When C₃H₅AuFN in P2₁/m is calculated with HISS, the computed smallest direct gap is 5.271 eV and the reciprocal of the direction-averaged inverse hole effective mass is 1.871 m₀.
When NbWCu2Al4 in C222 (C222 order) is calculated with HSE12s, the computed electronic band gap is 0.00 eV.
We ran HSE06+D3(BJ) on triclinic C<sub>10</sub>H<sub>6</sub>Cl<sub>2</sub>CuI<sub>4</sub>N<sub>2</sub> in P-1 (remark: doubtful: the cells may be in different spin or electronic states, so their differences needn't come from the stated change) and found that its computed electronic band gap is 2.72 eV.
When tetragonal HZO in P4/nmm is calculated with HLE17, the m<sub>e</sub>* is 1.18 m₀.
When orthorhombic molybdenum monoarsenide in Cmcm is calculated with PBEsol+DMFT, the long-time d-shell moment in the paramagnet (maximum over sites) is 0.146 μ_B, the max. d-shell μ<sub>inst</sub> is 1.776 μ_B and the QP mass enhancement is 1.139.
We ran hybrid DFT (HSE06) on rhombohedral Mo<sub>3</sub>W<sub>4</sub> in R-3m (+1.2% biaxial strain in the (0001) plane) and found that its computed electronic band gap is 0.00 eV.
When tetragonal CoW<sub>6</sub>Ta in P4/mmm is calculated with rev-vdW-DF2, the density of states within about 0.2 eV of the Fermi energy is 0.728 states/eV per atom, the spin polarization P close to the Fermi level is -17.85 % and the maximum spin magnetic moment on a single atom is 1.188 μ_B.
When hexagonal TiSiC<sub>2</sub> in P6<sub>3</sub>mc (+1.5% uniaxial strain along [11-20], other dimensions held) is calculated with DFT (r2SCAN), the elastic strain energy is 2.761 meV atom⁻¹ and the longitudinal stress in uniaxial tension (+) or compression (−) is 5.101 GPa.
We ran vdW-DF-cx on rhombohedral CdPb<sub>3</sub>S<sub>2</sub>Se<sub>2</sub> in R3m (-1.5% biaxial strain in the (11-20) plane) and found that its atomic volume is 25.8 A^3/atom.
When monoclinic AlYN<sub>2</sub> in C2/m is calculated with DFT (LDA), the m<sub>e</sub>* is 0.33 m₀.
We ran rVV10 on monoclinic C<sub>6</sub>H<sub>7</sub>NTe<sub>3</sub> in P2<sub>1</sub>/m and found that its atomic volume is 14.5 A^3/atom.
When tetragonal InAlBaPo<sub>4</sub> in P422 is calculated with DFT (r2SCAN), the formation energy is -0.79 eV per atom.
When triclinic C<sub>4</sub>H<sub>20</sub>Cl<sub>6</sub>Ir<sub>2</sub>O<sub>6</sub> in P-1 (-1.6% biaxial strain in the (001) plane) is calculated with HSE06+D3(BJ), the computed smallest direct gap is 3.783 eV.
When tetragonal Nb<sub>5</sub>Se<sub>2</sub> in I4/mmm is calculated with PBEsol+DMFT, the computed electronic band gap is 0.00 eV.
When orthorhombic C<sub>3</sub>H<sub>5</sub>As<sub>3</sub>O<sub>8</sub> in Cmc2<sub>1</sub> is calculated with SevenNet-l3i5+D3(BJ) (machine-learned potential) (remark: without LO-TO splitting), the highest optical phonon frequency at Γ is 3087 1/cm.
We ran HSEsol on orthorhombic NiNa<sub>2</sub>O<sub>2</sub> in Immm and found that its computed smallest direct gap is 3.550 eV.
We ran evGW0@r2SCAN on LaInS2 in R-3m (-1.5% biaxial strain in the (0001) plane) and found that its computed smallest direct gap is 3.051 eV.
When monoclinic Sn<sub>2</sub>Be<sub>2</sub>P<sub>3</sub>As in C2 is calculated with DFT (r2SCAN), the formation energy is -0.29 eV per atom.
When TiIrGe in P-6m2 is calculated with DFT (PBEsol), the single-crystal elastic constant C13 is 80.80 GPa, the single-crystal elastic constant C33 is 366.1 GPa, the single-crystal elastic constant C44 is 62.91 GPa, the Poisson's ratio ν<sub>H</sub> in the Hill approximation is 0.325, the polycrystalline longitudinal sound velocity is 5.258 km/s and the transverse acoustic velocity v<sub>T</sub> in polycrystalline form is 2.679 km/s.
We ran optB88-vdW on CsCaSbCl6 in P312 (+0.5% biaxial strain in the (0001) plane) and found that its elastic strain energy is 0.136 meV atom⁻¹ and its average in-plane stress (tensile positive) is 0.120 GPa.
We ran vdW-DF-C09 on tetragonal BiCdBaBr in P4/nmm and found that its atomic volume is 30.8 A^3/atom.
When tetragonal RhMn<sub>4</sub>Ta<sub>5</sub> in P4/mmm is calculated with DFT (r2SCAN) (remark: doubtful: two programs disagree under PBEsol), the density of states within about 0.2 eV of the Fermi energy is 0.569 states/eV per atom.
We ran hybrid DFT (HSE06) on orthorhombic PbSnFe in Ima2 (spins alternating (100) planes) and found that its atomic volume is 23.0 A^3/atom.
We ran rVV10 on C18H14O2S2 in P-1 (at 4 GPa) (remark: doubtful) and found that its reciprocal of the direction-averaged inverse hole effective mass is 1.254 m₀.
We ran HSE06+D3 on triclinic C<sub>5</sub>H<sub>6</sub>N<sub>2</sub>O<sub>4</sub> in P-1 and found that its atomic volume is 9.5 A^3/atom. Experiment gives it a volume of 9.88 Å³/atom (293 K, diffraction).
When Zn8Sn in I4/mmm is calculated with DFT (LDA), the lowest q = 0 optical phonon frequency ν<sub>opt</sub> (minus sign if imaginary) is 74.88 1/cm.
When AgInTe2 in P21 is calculated with DFT (r2SCAN), the reciprocal of the direction-averaged inverse hole effective mass is 0.204 m₀, the 50th-percentile optical transition energy is 3.468 eV and the configurational energy (Pna21 ordering taken as zero) is 31.36 meV atom⁻¹.
We ran rVV10 on triclinic C<sub>10</sub>H<sub>7</sub>Sb<sub>3</sub> in P-1 and found that its longest C–X distance (X = first-shell neighbor) is 1.438 angstrom.
We ran PBEsol+DMFT on orthorhombic FeGe<sub>2</sub>SeTe<sub>2</sub> in Immm (remark: not the ground state) and found that its computed electronic band gap is 0.00 eV.
We ran DFT (PBEsol) on In<sub>2</sub>Ni<sub>3</sub>Se<sub>2</sub> shandite (+1% uniaxial strain along [1-100]) and found that its density of states within about 0.2 eV of the Fermi energy is 0.537 states/eV per atom, its elastic strain energy is 0.413 meV atom⁻¹ and its longitudinal stress in uniaxial tension (+) or compression (−) is 0.826 GPa.
We ran DFT (r2SCAN) on tetragonal BiY<sub>2</sub>O<sub>2</sub> in I4/mmm and found that its density of states within about 0.2 eV of the Fermi energy is 0.118 states/eV per atom, its modulus of rigidity (Hill average) is 36.96 GPa, its VRH Young's modulus is 95.37 GPa, its single-crystal elastic constant C11 is 151.5 GPa, its single-crystal elastic constant C12 is 65.33 GPa and its single-crystal elastic constant C13 is 35.45 GPa.
When monoclinic LuSr<sub>2</sub>SbO<sub>6</sub> in C2/m is calculated with DFT (LDA) (remark: doubtful: it includes the strain energy of another functional's geometry), the formation energy is -3.04 eV per atom.